Simulation summary

## K2Na2SiCN4 [Cm]
PBEsol results
cell volume per atom: 17 Å³/atom

## BaZnTe₂O₇ [Ama2, no. 40], pressure: 2.5 GPa
HSE06 results
cell volume per atom: 14 Å³/atom
measured: BaZnTe2O7 (Ama2) at ambient pressure: volume = 14.12 Å³/atom (296 K, diffraction)